MACE-MPA-0+D3(BJ) (machine-learned potential) gives Mg4S5O3 [R3] an average volume per atom of 14.8 A^3/atom. r²SCAN predicts that Sc2TeS2 [Cc] has an average volume per atom of 23.7 A^3/atom. PBEsol predicts that TaVWSi6 [Fmm2] has an average volume per atom of 13.5 A^3/atom. PBEsol gives HfZrAsP [P63mc] an average volume per atom of 18.6 A^3/atom. PBEsol predicts that ordered Zn0.25Hg0.75Te [Amm2] has an average volume per atom of 34.6 A^3/atom. MACE-MPA-0 (machine-learned potential) gives CaAl [P63/mmc] (remark: doubtful: it relaxed to a cell whose proportions differ from the given one's by over 8%) an average volume per atom of 30.9 A^3/atom. HSE06+D3 predicts that Mg2BrI3 [Pm] (+3% uniaxial strain along [010]) has an average volume per atom of 33.9 A^3/atom. r²SCAN predicts that Zr3IrRh2Zn3 [P-62m] has an average volume per atom of 16.8 A^3/atom. EAM (force field) predicts that PdAu [R-3m] has an average volume per atom of 15.8 A^3/atom. PET-OMAD-S (machine-learned potential) predicts that LiO [P-62m] has an average volume per atom of 8.1 A^3/atom. In the lab, LiO (P63/mmc) shows a volume of 8.47 Å³/atom (diffraction). WC gives Rb2AuBr [Cmcm] an average volume per atom of 37.7 A^3/atom. r²SCAN+D3(BJ) predicts that InGaP2 [Cmmm] (at 3 GPa) has an average volume per atom of 23.0 A^3/atom.